Computed values

Formula; Space group; Case; Functional; Remark; Result; experiment
wurtzite ZnO; P63mc; -; PET-MAD-S 1.6+D3(BJ) (machine-learned potential); without LO-TO splitting; highest optical phonon frequency at Γ 552 cm⁻¹; highest zone-centre phonon = 551.7 cm⁻¹ (single crystal, 10 K, inelastic neutron scattering)
Au2Ag3In5Bi2; Cm; -; optB88-vdW; doubtful: it includes the strain energy of another functional's geometry; formation energy 0.06 eV/atom; -
Hf2S3Se; P3m1; -; PBE+D3(BJ); -; cell volume per atom 22.5 Å³/atom; -
Mg2SnGeN4; Pc; -1% biaxial strain in the (001) plane; GGA-PBEsol; -; electron effective mass 0.20 m_0; -
trigonal WTaCN; P3m1; -; SevenNet-0 (machine-learned potential); -; "elastic stiffness coefficient c44 67.36 GPa; Poisson's ratio (Voigt–Reuss–Hill average) 0.365; longitudinal acoustic velocity (polycrystalline average) 5.364 km s⁻¹; transverse wave speed cT in a polycrystalline solid 2.471 km s⁻¹; θD^el 373.5 K"; -
trigonal ordered GaTe₀.₅Se₀.₅; P3m1; ε_biax = -0.8% in the (0001) plane; MACE-MPA-0+D3(BJ) (machine-learned potential); -; softest optical mode frequency at q = 0 (negative if unstable) 23.00 cm⁻¹; -
monoclinic Si₄CSn₃; Pm; external pressure of 2 GPa; r²SCAN; doubtful: the k-mesh, or the interpolation on it, may be too coarse; electronic DOS in a window of about ±0.2 eV centered on the Fermi energy 0.184 states/eV per atom; -
MnSi; Pm-3m; -; SevenNet-l3i5 (machine-learned potential); -; cell volume per atom 11.2 Å³/atom; MnSi (P213): volume = 11.82 Å³/atom (diffraction)
LaNbCoAu; Amm2; -; PET-OMat-S (machine-learned potential); -; cell volume per atom 21.2 Å³/atom; -
B20 FeSi; -; uniaxially strained by +0.8% along [111]; GGA-PBEsol; -; "E(ε) − E(0) 0.817 meV atom⁻¹; stress along the uniaxial loading direction (positive for tension) 3.142 GPa"; -
cubic TiBaO₃; -; -; HSE; -; calculated direct band gap 3.226 eV; band gap = 3.41 eV (thermal gap from high-temperature equilibrium conductivity (above 600 C), conductivity minimum vs PO2)
trigonal VSnS₄; P-3m1; -; PBE+D3(BJ); -; net spin moment 0.11 μB per atom; -
tetragonal Ti₂PbSrO₆; P4/mmm; ε_biax = +1.5% in the (001) plane; GGA-PBE; -; electron effective mass 0.67 m_0; -
rhombohedral ZrGeSi₄N₈; R3m; -; GFN1-xTB (tight binding); -; directionally averaged hole effective mass (harmonic mean) 1.034 m_0; -
AuGa3; Pm-3n; at 5 GPa; vdW-DF-cx; -; cell volume per atom 17.2 Å³/atom; -
tetragonal SnCdO₂; P4/nmm; -; rev-vdW-DF2; -; cell volume per atom 16.4 Å³/atom; -
AlSb; -; -; GGA-PBEsol; -; cell volume per atom 29.3 Å³/atom; volume = 28.86 Å³/atom (diffraction)
MoNbS₃Se; -; two-dimensional crystal, +0.5% in-plane biaxial strain; GGA-PBEsol; -; "⟨dNN⟩ 2.434 Å; z_max − z_min of the atomic positions 3.247 Å; minimum first-shell distance around Mo 2.401 Å; longest Mo bond length in the first coordination shell 2.542 Å"; -
orthorhombic NbHf₂N₃; Immm; -; GGA-PBEsol; -; calculated bandgap energy 0.00 eV; -
wurtzite SiGe; P63mc; +1.2% biaxial strain in the (0001) plane; GGA-PBEsol; without LO-TO splitting; highest optical phonon frequency at Γ 402 cm⁻¹; Si0.5Ge0.5 (diamond-type random alloy, Fd-3m): highest zone-centre phonon = 490 cm⁻¹ (film, 300 K, Raman scattering)
YPt2Si2; P4/nmm; -; WC; -; calculated bandgap energy 0.00 eV; band gap = 0 eV (a metal, no gap)
monoclinic In₂PdNi; C2/m; -; GGA-PBEsol; -; "mass density 8.899 g cm⁻³; ⟨dNN⟩ 2.644 Å; lattice parameter a 10.76 Å; lattice parameter b 8.810 Å; c lattice constant 5.377 Å; conventional unit cell angle β 119.9 deg"; -
hexagonal ordered Hf₀.₅Zr₀.₅N; P-6m2; uniaxially strained by -1.5% along [1-100]; GGA-PBEsol; -; "lattice parameter a 3.110 Å; c lattice constant 5.428 Å; mass density 10.78 g cm⁻³; ⟨dNN⟩ 2.235 Å; minimum first-shell distance around N 2.228 Å; longest N bond length in the first coordination shell 2.278 Å"; -
tetragonal Pt₄Mn; I4/mmm; -; GGA-PBEsol; -; net spin moment 0.76 μB per atom; -